vdW-DF3-opt1 gives YZn4Ag (space group F-43m) (on the lattice of YPd4Ag) a density of states N(E) averaged over approximately E_F ± 0.2 eV of 0.515 states/eV per atom.
mBEEF gives InGa4AlN6 (space group P3m1) a direction-averaged hole mass m_h (harmonic mean) of 0.672 m₀.
PET-MAD-S 1.6 (machine-learned potential) gives CsRhTe2 (space group R-3m) a formation energy per atom of -0.72 eV atom⁻¹.
evGW0@r2SCAN predicts that ZrSn2S3Se3 (space group P3m1) (-0.75% uniaxial strain along [11-20]) has a calculated min. direct gap of 2.101 eV.
PET-OMAD-S (machine-learned potential) predicts that Ca3MgSe4 (space group Pm-3m) has a formation energy per atom of -1.82 eV atom⁻¹.
HSE06 gives Ag2AlGaO4 (space group P-6m2) (2 + 2 superlattice) a calculated band-gap energy of 2.36 eV.
N12 predicts that cadmium(II) oxide (space group R3m) has an average volume per atom of 16.3 A^3/atom. In the lab, CdO (Fm-3m) shows a volume of 12.94 Å³/atom (diffraction).
PBEsol+DMFT predicts that CuGa2S4 (space group I-4) has a maximum dynamically screened moment of a d shell in the paramagnetic state of 0.013 μ_B, a maximum short-time (τ = 0) d-shell moment of 0.285 μ_B and a quasiparticle mass enhancement factor m*/m_b of 1.001.